DFT results

Task: estimate the PW91 result for ordered Li0.8Na0.2F in I4/mmm, #139 (shear strain of +1.12% between the [001] and [100] directions).
Answer: calculated band gap 8.0 eV

Task: estimate the DFT-PBEsol result for Mo4MnFeB4 in P4/m, #83 (under biaxial strain of +3% in the (001) plane).
Answer: calculated band gap 0.0 eV

Q: What does DFT-PBEsol give for NaBiH6 in R-3, #148 (under biaxial strain of +1.5% in the (0001) plane)?
A: The calculated band gap is 0.0 eV.

Q: What does BLYP give for SrInAl2As in P3m1, #156?
A: The calculated band gap is 0.0 eV.

Q: What does GW (G0W0 from PBE) give for NaInS2 in R-3m, #166 (under biaxial strain of +3% in the (0001) plane)?
A: The calculated band gap is 2.8 eV.
Experimentally, unstrained NaInS2 (R-3m) has a band gap of 2.3 eV.

Task: estimate the DFT (r2SCAN) result for ordered Ga0.8Al0.2As in Imm2, #44 (ε_[010] = +2.25%, uniaxial).
Answer: calculated band gap 1.1 eV
Measurements on Ga0.8Al0.2As (alloy, F-43m) find a band gap of 1.7 eV (film, host layers of quantum well solar cell).

Task: estimate the hybrid DFT (HSE06) result for NbZrWN3 in I4mm, #107.
Answer: calculated band gap 0.0 eV

Q: What does GW (G0W0 from PBE) give for TlPbBr3 in Pm-3m, #221?
A: The calculated band gap is 2.3 eV.

Q: What does AM05 give for HfSiC2 in P3m1, #156?
A: The calculated band gap is 1.2 eV.

Task: estimate the rSCAN result for K2Sr8Si3S5 in Fmm2 (at 1.5 GPa).
Answer: calculated band gap 0.0 eV

Task: estimate the hybrid DFT (HSE06) result for an atomically thin sheet of BiSbTe3 (+4.5% in-plane biaxial strain).
Answer: calculated band gap 0.8 eV

Q: What does hybrid DFT (HSE06) give for PbBr2 in Cmce, #64 (under biaxial strain of +1% in the (001) plane)?
A: The calculated band gap is 3.4 eV.
In the lab, unstrained PbBr2 (Pnma) shows an optical gap of 3.93 eV (8 K, two-photon excitation spectroscopy).

Q: What does DFT (LDA) give for Mg5ZnSe6 in P4/mmm, #123?
A: The calculated band gap is 0.4 eV.

Task: estimate the DFT (r2SCAN) result for NaCl-type LaSb (under biaxial strain of +0.5% in the (001) plane).
Answer: calculated band gap 0.0 eV
Experiment gives unstrained LaSb (NaCl type, Fm-3m) a band gap of 0 eV (a metal, no gap).

Q: What does revTPSS give for FeCoPd in P3m1, #156 (ε_[0001] = +2%, uniaxial)?
A: The calculated band gap is 0.0 eV.

Q: What does SCAN give for ordered Sn0.125Ge0.875 in R3, #146?
A: The calculated band gap is 0.0 eV.
Experimentally, Sn0.125Ge0.875 (alloy, Fd-3m) has a band gap of 0.46 eV (film, 295 K, photoluminescence peak).